First-principles data

Formula & Space group & System & Method & Remark & Result & observed \\
\hline
HfZrCSi & Pmn21 & - & HSE12s & - & density of states within about 0.2 eV of the Fermi energy 0.374 states/eV per atom & - \\
orthorhombic Al1 Fe2 Zr2 & Immm & - & GGA-PBEsol & - & formation energy from the elements -0.37 eV atom⁻¹ & - \\
tetragonal Sr4 Tl1 Zn1 & P4/mmm & - & AM05 & - & density of states within about 0.2 eV of the Fermi energy 0.692 states/eV per atom & - \\
orthorhombic Ba1 O7 Te2 Zn1 & Ama2 & biaxial ε$_∥$ = -2%, (001) plane & r2SCAN+D3(BJ)+SOC & - & volume 13.6 Å3/atom & unstrained Ba1 O7 Te2 Zn1 (Ama2): volume 14.12 Å³/atom (296 K, diffraction) \\
orthorhombic Ni3 Rh2 & Immm & biaxial ε$_∥$ = -1%, (100) plane & GGA-PBEsol & without LO-TO splitting & highest phonon wavenumber at q = 0 (without LO–TO splitting) 271 cm⁻¹ & - \\
monoclinic Cd1 Cu2 S1 Se3 Si1 & Cm & uniaxial strain ∥ [100]: +1.6% & r²SCAN & - & softest optical mode frequency at q = 0 (negative if unstable) 49.17 cm⁻¹ & - \\
monoclinic In1 Mg2 Na1 S1 Se3 & Cm & - & HSE & - & formation energy from the elements -1.19 eV atom⁻¹ & - \\
monoclinic Cs3 Li2 P2 Rb1 & Pm & uniaxial strain ∥ [100]: +1.5% & r²SCAN & - & computed minimum vertical band gap 1.389 eV & - \\
ZrSn3S7Se & P3m1 & +1.12% shear strain between [11-20] and [1-100] & HSE06+D3(BJ) & - & softest optical mode frequency at q = 0 (negative if unstable) 22.34 cm⁻¹ & - \\
orthorhombic Hf1 N1 O2 Y1 & I2$_1$2$_1$2$_1$ & - & r²SCAN & doubtful: two programs disagree under PBEsol & highest Gamma-point phonon wavenumber of the calculated cell 853.3 cm⁻¹ & - \\
orthorhombic In1 O7 Sb1 Y2 & Ama2 & keeping the Y$_2$InBiO$_7$ lattice & DD-r2SCANH+SOC & - & computed minimum vertical band gap 5.306 eV & unstrained In1 O7 Sb1 Y2 (pyrochlore, Fd-3m): optical gap 2.62 eV \\
rhombohedral Ba1 F6 Si1 & R-3m & - & B3LYP & - & computed minimum vertical band gap 10.38 eV & - \\
orthorhombic Cu5 Ga1 & Cmmm & - & vdW-DF2 & - & formation energy from the elements 0.01 eV atom⁻¹ & - \\
tetragonal Be1 Cd3 Te4 & I-42m & - & GW (G₀W₀@r2SCAN) & - & computed minimum vertical band gap 2.229 eV & - \\
monoclinic Al4 As6 In3 Sb1 & Cm & - & HSE & - & electron band mass 0.09 m_e & - \\
tetragonal As2 Ba1 Cu1 Mg1 & I-4m2 & - & HSE & doubtful: it relaxed to a cell whose proportions differ from the given one's by over 8% & softest optical mode frequency at q = 0 (negative if unstable) 63.55 cm⁻¹ & - \\